Calculated properties

At the r²SCAN level, Ga5FeY (space group P4/mmm, no. 123) shows a states at the Fermi level per eV per atom of its element (Y 4d) of 0.29, a states at the Fermi level per eV per atom of its element (Fe 3d) of 0.49, a states at the Fermi level per eV per atom of its element (Ga 4s) of 0.028 and a states at the Fermi level per eV per atom of its element (Ga 4p) of 0.15.
At the r2SCAN+U level, KCu7CdO8Se2Cl9 (space group P6_3/mmc, no. 194) shows a largest spin moment within a sphere of 0.69 μB and a best other order less best altermagnet of -2.2 meV per magnetic atom.
According to r²SCAN, AlMnFe2 (space group Immm, no. 71) has a magnetic moment of 0.00 μB/atom. Experimentally, AlMnFe2 (L2_1, Fm-3m) has a saturation moment per atom of 0.395 μB.
At the r2SCAN+U level, MnFr3F6 (space group I4/mmm, no. 139) shows an electron mass (in the ab plane) of 2.1 m_e.
At the r²SCAN level, Zn2Ir2CoMnTa2 (space group P-4m2, no. 115) shows a reflectance (450 nm) of 49 %, a reflectance (550 nm) of 48 %, a reflectance (633 nm) of 47 % and a reflectance (650 nm) of 47 %.
At the r²SCAN level, InCa2Si (space group Amm2, no. 38) shows a volume of 27.5 Å³/atom.
At the r2SCAN+rVV10 level, Cs3GeSe3 (space group C2/c, no. 15) shows an electrons per atom (filled shells, Cs 5p) of 6.0, a band centre from the valence band top (filled shells, Cs 5p) of -8.25 eV, an electrons per atom (filled shells, Ge 4s) of 1.3, a band centre from the valence band top (filled shells, Ge 4s) of -8.61 eV, an electrons per atom (filled shells, Ge 4p) of 2.3 and an electrons per atom (filled shells, Se 4p) of 5.0.
According to r²SCAN, Zn3PtNi2Hf3 (space group P-62m, no. 189) has a permittivity at 633 nm (ε1) of 14 and a permittivity at 633 nm (ε2) of 17.
According to r2SCAN+rVV10, AlBiSeCl4 (space group I-4, no. 82) has a bulk modulus of 18 GPa.
According to r2SCAN+rVV10, C10H4N2S6 (space group P-1, no. 2) has a volume of 13.8 Å³/atom. In experiments on it, the volume is 14.64 Å³/atom (295 K, diffraction).
According to r2SCAN with spin–orbit coupling, Y5LaN6 (space group C2/m, no. 12) has a valence split off energy of 0.063 eV, a valence spin splitting of 0.00 meV, a valence spin splitting coefficient α of 0.00 eV Å, a conduction spin splitting of 0.00 meV and a conduction spin splitting coefficient α of 0.00 eV Å.
According to r²SCAN, AuPdSrGe2 (space group I-4m2, no. 119) has a reflectance (450 nm) of 44 %, a reflectance (550 nm) of 45 %, a reflectance (633 nm) of 47 % and a reflectance (650 nm) of 48 %.
At the r²SCAN level, Heusler InCu2Sc shows a mean Bader basin volume (Sc) of 11.0 Å³, a mean Bader basin volume (Cu) of 16.6 Å³ and a mean Bader basin volume (In) of 20.1 Å³.
According to r²SCAN, Cu2SeS (space group I-42d) has a nearest neighbours (Cu–S) of 2.23 Å and a nearest neighbours (Cu–Se) of 2.37 Å.
According to r²SCAN, Al3Ti20Si9 (space group Pm, no. 6) has a states at the Fermi level per eV per atom of its element (Ti 3d) of 0.74, a states at the Fermi level per eV per atom of its element (Al 3p) of 0.14 and a states at the Fermi level per eV per atom of its element (Si 3p) of 0.077.
According to r2SCAN+U+rVV10, FeSi2O6 (space group C2/c, no. 15) has an electron mass within layers of 26 m_e, an electron density of states mass of 27 m_e, an effective density of conduction states at 300 K of 3.5e+21 per cm³, a distance to the next conduction band of its spin of 0.00 eV, a hole mass of 7.3 m_e and a hole mass within layers of 4.9 m_e.
According to r²SCAN, Al2Rh2Sr (space group P4/nmm, no. 129) has a width of hyperbolic range of 0.00 eV and a mean interband ε2 from 800 to 2500 nm of 41.
According to HSE, C16H13NO3 (space group P-1, no. 2) has a calculated band gap of 2.56 eV.
At the r²SCAN level, Ga6Mg22Sr (space group Fm-3m, no. 225) shows a permittivity at 633 nm (ε1) of -18 and a permittivity at 633 nm (ε2) of 27.
According to r²SCAN, Al4Pd4La3 (space group Immm, no. 71) has a calculated band gap of 0.00 eV.
According to r²SCAN, Pt2YLa (space group Amm2, no. 38) has a unscreened plasma energy of free electrons of 4.58 eV, a least unscreened plasma energy over polarisations of 3.58 eV, a lowest plasmon of 12.03 eV, a sunlight absorbed by an opaque piece of 46 %, a daylight through a 10 nm film of 30 % and a width of hyperbolic range of 0.00 eV.
According to r2SCAN+rVV10, K6NbAs3O (space group P213) has an energy above hull of 0.0 meV/atom, a cohesive energy of 3.19 eV/atom and a density of 2.86 g/cm³.
According to r2SCAN shifted to the HSE06 gap, Ti2Dy2O5Se2 (space group I4/mmm, no. 139) has a refractive index at 589 nm (across c) of 2.70 and a refractive index at 589 nm (along c) of 3.03.
At the r²SCAN level, LaFeGa3 (space group Pm-3m) shows an electrons per atom (filled shells, La 5d) of 2.3, a band centre from the Fermi level (filled shells, La 5d) of -2.53 eV, an electrons per atom (filled shells, La 4f) of 0.2, a band centre from the Fermi level (filled shells, La 4f) of -1.50 eV, an electrons per atom (filled shells, Fe 3d) of 7.0 and a band centre from the Fermi level (filled shells, Fe 3d) of -2.38 eV.